Computed values

formula  symmetry  system  functional  driving force to decompose in water at pH 7 and 0 V [eV per atom]  share of its atoms other than O and H that dissolve or leave as gas at pH 7 and 0 V [%]  volume of the solids with oxygen that it turns into at pH 7 and 0 V, over its own
Rh3Ga2Ge5  I4/mmm, #139  pH: 7  a Pourbaix diagram (r²SCAN, with tabulated energies of ions and oxides)  0.34  20  0.3